Calculated properties

HSE12s gives GaAlSe3 (space group R3c) a calculated largest gap near E<sub>F</sub> of 1.053 eV and a calculated energy of the lowest unoccupied state relative to the highest occupied state of 1.053 eV.

Experiment gives undoped MgSiN2 (wurtzite-type superstructure, orthorhombic, Pna21) a band gap of 5.6 eV (powder, X-ray absorption and emission spectroscopy). DD-r2SCANH predicts that silicon-site gold (Au<sub>Si</sub>) in orthorhombic magnesium silicon nitride (x_Au = 6.25%) has a calculated largest gap near E<sub>F</sub> of 2.690 eV, a calculated energy of the lowest unoccupied state relative to the highest occupied state of 2.688 eV, a cell spin magnetic moment of 3 Bohr magnetons and a maximum spin magnetic moment on a single atom of 0.743 Bohr magnetons.

hybrid DFT (HSE06) predicts that Sb substituting for Y in YSi2 (space group P6/mmm) (1 in 8) (remark: doubtful) has a ΔE<sub>sub</sub> of 4.53 eV.

DFT (PBEsol) predicts that LaCaBa<sub>2</sub>Te<sub>4</sub> (space group P2/m, #10) has a formation energy per atom of -1.69 eV/atom.

SevenNet-l3i5 (machine-learned potential) predicts that oxygen-site chlorine (Cl<sub>O</sub>) in lanthanum yttrium oxide (LaYO<sub>3</sub>) (space group P-6m2, #187) (substitution level 1/18) has a ΔE<sub>sub</sub> of 2.31 eV.

hybrid DFT (HSE06) gives antimony-site tellurium (Te<sub>Sb</sub>) (site 1 of 2) in Ga<sub>7</sub>As<sub>5</sub>Sb<sub>2</sub> (space group Cm, #8) (substitution level 1/6) (remark: doubtful) a ΔE<sub>sub</sub> of 0.42 eV.

WC predicts that oxygen-site arsenic (As<sub>O</sub>) in a sheet of germanium monoxide (GeO) (x_As = 12.5%) (remark: doubtful) has a work function Φ of 4.78 eV.

DFT-LDA gives Rb2InBiI6 (space group R3) an average electron effective mass of 0.20 m0.

DFT (PBEsol) gives Fe substituting for Pd (site 1 of 4) in Pd20Te7 (space group R-3) (1 in 20) a N(E) within ~0.4 eV of E<sub>F</sub> of 0.493 states/eV per atom, a degree of spin polarisation around E<sub>F</sub> of -13.69 %, a cell spin magnetic moment of 2.832 Bohr magnetons and a maximum spin magnetic moment on a single atom of 2.662 Bohr magnetons.

r2SCAN+SOC predicts that the PdCeSb(11-20) surface (space group P6<sub>3</sub>/mmc, #194) (thickness t = 4.6 Å) has a magnetization M of 0.33 μ_B/atom.

DD-PBE0 predicts that CaMgAgGaSe4 (space group I-4) has a calculated energy gap of 2.64 eV.

hybrid DFT (HSE06) predicts that Fe substituting for Nb in Nb3S4 (space group P63/m) (1 in 12) has a N(E) within ~0.4 eV of E<sub>F</sub> of 0.257 states/eV per atom, a degree of spin polarisation around E<sub>F</sub> of 2.61 %, a cell spin magnetic moment of 2.483 Bohr magnetons and a maximum spin magnetic moment on a single atom of 3.267 Bohr magnetons.

rSCAN gives ZnMg<sub>3</sub>O<sub>4</sub> (space group Imm2, #44) a calculated largest gap near E<sub>F</sub> of 3.079 eV and a calculated energy of the lowest unoccupied state relative to the highest occupied state of 3.079 eV.

r2SCAN+rVV10 predicts that aluminum-site gallium (Ga<sub>Al</sub>) in AlNi<sub>3</sub>Co<sub>3</sub>Nb (space group Amm2, #38) (substitution level 1/4) has a ΔE<sub>sub</sub> of 0.63 eV.

DFT (r2SCAN) gives Ag<sub>6</sub>RbCsTe<sub>3</sub>S (space group Cm, #8) a mean atomic volume of 35.9 Å3/atom.

DFT (PBEsol) predicts that Al<sub>3</sub>Sc<sub>2</sub>Ge<sub>2</sub> (space group C2/m, #12) has a formation energy per atom of -0.54 eV/atom.

hybrid DFT (HSE06) predicts that a neutral phosphorus vacancy (V<sub>P</sub>) (site 3 of 3) in Ga<sub>8</sub>NP<sub>7</sub> (space group R3, #146) (relative to the pure elements, supercell of 32 atoms) has an E<sub>form</sub> of 1.91 eV.

hybrid DFT (HSE06) gives Al substituting for Ge in Ti3Ge (space group I4/mmm) (1 in 9) a ΔE<sub>sub</sub> of 0.57 eV.

N12 predicts that the CuPdSr<sub>3</sub>(1 0 0) surface (space group P2<sub>1</sub>/m, #11) (thickness t = 14.1 Å) (remark: doubtful: it includes the strain energy of another functional's geometry) has a γ<sub>surf</sub> of 0.51 J/m2.

DFT (r2SCAN) gives the VSc<sub>2</sub>C<sub>2</sub>(0 1 0) surface (space group C2/c, #15) (thickness t = 9.7 Å) a γ<sub>surf</sub> of 2.21 J/m2.

HSE12 predicts that the Sr<sub>2</sub>SbBr(11-20) surface (space group R-3m, #166) (thickness t = 4.7 Å) has an E<sub>vac</sub> − E<sub>VBM</sub> of 4.24 eV.

BEEF-vdW predicts that a neutral Nb vacancy (site 4 of 4) in Nb2MoAlC2 (space group P3m1) (48-atom cell) (remark: doubtful: the cells may differ in a second way, such as a distortion that only some of them made, so their differences needn't come from the stated change) has a N(E) within ~0.4 eV of E<sub>F</sub> of 0.480 states/eV per atom.

PBEsol+DMFT predicts that Ni<sub>4</sub>Co<sub>2</sub>Zr (space group I4/mmm, #139) has a maximum long-time d-shell magnetic moment in the paramagnetic phase of 0.671 Bohr magnetons, a maximum instantaneous local moment of a d shell of 1.572 Bohr magnetons and a quasiparticle mass enhancement factor m*/m<sub>b</sub> of 1.892.

TASK predicts that strontium-site potassium (K<sub>Sr</sub>) in TaCoSr<sub>2</sub>O<sub>6</sub> (space group Fm-3m, #225) (substitution level 1/8) (remark: doubtful: the cells may be in different spin or electronic states, so their differences needn't come from the stated change) has a calculated energy of the lowest unoccupied state relative to the highest occupied state of 0.000 eV.

BEEF-vdW predicts that a neutral H interstitial in Ag2CuSnTe4 (space group I-42m) (32-atom cell) has a N(E) within ~0.4 eV of E<sub>F</sub> of 0.380 states/eV per atom.

r2SCAN+D3(BJ) predicts that As substituting for Se (site 2 of 4) in TiMo3Se8 (space group P-6m2) (1 in 24) has an a-axis length of 3.348 angstrom, a lattice constant c of 25.59 angstrom, a mean dopant-site bond length (CN = 3) of 2.525 angstrom and a ΔV/V (per-atom volumes) of -0.584 %.

DFT (PBEsol) predicts that TiCoGe2 (space group P4/nmm) has a formation energy per atom of -0.51 eV/atom.

DFT (r2SCAN) predicts that neutral antisite zirconium on the yttrium sublattice (Zr<sub>Y</sub>) in ZrYN<sub>2</sub> (space group P4/mmm, #123) (supercell of 32 atoms) has an average outward breathing displacement of the defect's nearest neighbours of -0.064 angstrom and a max. displacement of host atoms of 0.070 angstrom.

r2SCAN+D3(BJ) gives the (11-20) surface of InGaPSb (space group P3m1) (4.2 Å film) (remark: doubtful: it includes the strain energy of another functional's geometry) a γ<sub>surf</sub> of 0.38 J/m2.

DFT (r2SCAN) gives Mg substituting for Ag (4-fold site) in Sr2Ag3ZnAl4 (space group C222) (1 in 9) a ΔE<sub>sub</sub> of 0.36 eV.

PET-OMat-S (machine-learned potential) gives Ag<sub>9</sub>Au<sub>2</sub>Pt<sub>16</sub> (space group Cm, #8) (intermediate pair configuration) an energy of the pair relative to the two isolated defects of 0.001 eV.

DFT-LDA gives the AgSrTeF(1 0 0) surface (space group P4/nmm, #129) (thickness t = 10.7 Å) a CBM depth below vacuum of 2.61 eV.